Ni15O16 (space group #12) was studied in r2SCAN, where its volume equals 9.2 Å³ per atom.

When GaTe (C2/m) is measured, the volume is 29.94 Å³/atom (diffraction). GaTe (space group R-3m) was studied in rev-vdW-DF2, where its volume equals 30.9 Å³ per atom.

Mg7Ta16VO48 (space group Fmmm) was studied in HSE06, where its volume equals 11.4 Å³ per atom.

Ti2Ta4Nb5 (space group #2) was studied in r2SCAN, where its volume equals 17.9 Å³ per atom.

Within r2SCAN, CaBeO2 (space group #19) is found to have a volume of 10.1 Å³ per atom.

NaCa3VN4 (space group #2) was studied in r2SCAN, where its volume equals 14.8 Å³ per atom.

When Cd3PCl3 (P-3m1) is measured, the volume is 25.71 Å³/atom (diffraction). Cd3PCl3 (space group #164) was studied in r2SCAN+rVV10, where its volume equals 25.6 Å³ per atom.

When Na2Al2O(BO3)2 (P-31c) is measured, the volume is 11.78 Å³/atom (diffraction). Within r2SCAN, Na2Al2O(BO3)2 (space group P-31c) is found to have a volume of 11.8 Å³ per atom.

Within r2SCAN, Zr2Tc3Si4 (space group #14) is found to have a volume of 15.1 Å³ per atom.

Experimentally, CuMnO2 (C2/m) has a volume of 11.38 Å³/atom (diffraction). CuMnO2 (space group #12) was studied in r2SCAN, where its volume equals 11.4 Å³ per atom.

Ta2V3Os (space group #194) was studied in r2SCAN, where its volume equals 15.1 Å³ per atom.

Within r2SCAN+rVV10, Ca3ZnO (space group #221) is found to have a volume of 21.9 Å³ per atom.

RbGaSn3 (space group #107) was studied in r2SCAN+rVV10, where its volume equals 29.4 Å³ per atom.

Experiment gives Cu3SbSe4 (I-42m) a volume of 22.59 Å³/atom (diffraction). permingeatite (Cu3SbSe4) was studied in r2SCAN, where its volume equals 22.6 Å³ per atom.

AgIn8(PF6)7F6 (space group #1) was studied in r2SCAN, where its volume equals 16.1 Å³ per atom.

Within r2SCAN+rVV10, HgTi6N4 (space group Cmcm) is found to have a volume of 11.7 Å³ per atom.

Within r2SCAN, Sr3LaCr2Mo2O12 (space group #6) is found to have a volume of 12.0 Å³ per atom.

Within r2SCAN, Ca2Ni6As5 (space group #12) is found to have a volume of 15.4 Å³ per atom.

Within r2SCAN, Nb32ON40 (space group #8) (spin-paired calculation) is found to have a volume of 11.2 Å³ per atom.

Within r2SCAN+rVV10, La2SbTe3 (space group #129) is found to have a volume of 31.4 Å³ per atom.

Ba(O2)2 (space group C2/c) was studied in r2SCAN, where its volume equals 14.4 Å³ per atom.

Within r2SCAN, YIrO4 (space group #14) is found to have a volume of 12.6 Å³ per atom.

ZnHf6N4 (space group #63) was studied in r2SCAN, where its volume equals 13.6 Å³ per atom.

LaMg3Ag2 (space group #191) was studied in r2SCAN+rVV10, where its volume equals 22.8 Å³ per atom.

Zr3TlS (space group Cmcm) was studied in r2SCAN+rVV10, where its volume equals 21.0 Å³ per atom.

Within r2SCAN+rVV10, Mg2BiN (space group #166) is found to have a volume of 17.4 Å³ per atom.

Ca7GeTa12O38 (space group #146) was studied in r2SCANh, where its volume equals 13.8 Å³ per atom.

Within r2SCAN+rVV10, ScTiP (space group #129) is found to have a volume of 16.5 Å³ per atom.

In the lab, Li2SnTeO6 (Pnn2) shows a volume of 10.89 Å³/atom (diffraction). Li2SnTeO6 (space group Pnn2) was studied in HSE06+D3, where its volume equals 10.5 Å³ per atom.

Fe6GaB2 (space group #71) was studied in r2SCAN, where its volume equals 10.4 Å³ per atom.

Within r2SCAN, Ba3In4O9 (space group R32) is found to have a volume of 15.4 Å³ per atom.

Within r2SCAN+rVV10, La4SnI5 (space group #12) is found to have a volume of 39.8 Å³ per atom.